Simulation summary

Ti2SiGe (C2/m), +5.4% shear strain between [001] and [010] / AM05 (remark: doubtful) / mean Fermi velocity 3.704 10⁵ m/s
NiAgCu2In2 (P-6m2), at 3 GPa / SevenNet-0 (machine-learned potential) / volume 16 Å³/atom
PdPtTe2 (P-3m1) / revPBE / volume 22 Å³/atom
Ti2Si3C5 (P3m1), at 8 GPa / GGA-PBE / volume 11 Å³/atom
Zr4CoNi3Si4 (Pm) / MACE-MPA-0 (machine-learned potential) / volume 15 Å³/atom
RuWO5 (P4/mmm) / vdW-DF-C09 / density of states within about 0.4 eV of the Fermi level 0.507 states/eV per atom / spin polarisation near the Fermi level 14.46 % / largest spin moment on one atom 0.759 μB
TaMo3As4 (P-6m2) / optB88-vdW / calculated band gap 0.0 eV
PdReS4 (P2/m), on the lattice of PtReS4 / r²SCAN+rVV10 / density of states within about 0.2 eV of the Fermi level 0.562 states/eV per atom
BiAlO3 (R32) / GGA-PBE / density 7.527 g/cm³ / mean distance to the nearest neighbour 2.036 Å / lattice constant a 5.530 Å / lattice constant c 14.19 Å / mean distance from the Bi site to its 6 nearest neighbours 2.424 Å [experimental value: BiAlO3 (perovskite, R3c): density 8.201 g/cm³ (from unit-cell volume)]
KBiHf2O6 (Pmm2), -1.5% uniaxial strain along [010] / r²SCAN / volume 14 Å³/atom
Hf2Ti5IrSi8 (Pm) / GGA-PBEsol (remark: without LO-TO splitting) / highest zone-center phonon 454 cm-1
Al4PAs3 (Pmm2) / GFN1-xTB (tight binding) / shear modulus (Hill average) 30.48 GPa / Young's modulus (Hill average) 79.65 GPa / Poisson's ratio (Hill average) 0.306 / Vickers hardness (empirical estimate) 4.603 GPa / longitudinal speed of sound in a polycrystal 5.583 km/s / transverse speed of sound in a polycrystal 2.950 km/s
orthorhombic MgGeN2 / LDA / lattice constant a 5.460 Å / lattice constant b 6.565 Å / lattice constant c 5.135 Å / density 4.509 g/cm³ / mean distance to the nearest neighbour 1.899 Å / shortest distance from N to its first shell of neighbours 1.842 Å [experimental value: a = 5.494, b = 6.611, c = 5.166 Å (wurtzite-derived orthorhombic, powder, on the paper's own axes), density 4.41 g/cm³ (X-ray density, X-ray powder diffraction)]
W2TiRuO8 (P2/m) / SevenNet-l3i5 (machine-learned potential) (remark: doubtful: it relaxed to a cell whose proportions differ from the given one's by over 8%) / bulk modulus 211 GPa
Ca6MgTl (R-3m), +1.5% biaxial strain in the (0001) plane / r²SCAN / density of states within about 0.2 eV of the Fermi level 0.676 states/eV per atom / energy relative to the unstrained cell 2.312 meV/atom / mean in-plane stress, positive in tension 0.807 GPa
In3Ga2AlP6 (Cm), +2% uniaxial strain along [100] / PET-MAD-S 1.6+D3(BJ) (machine-learned potential) / energy relative to the unstrained cell 3.413 meV/atom / uniaxial stress, positive in tension 2.419 GPa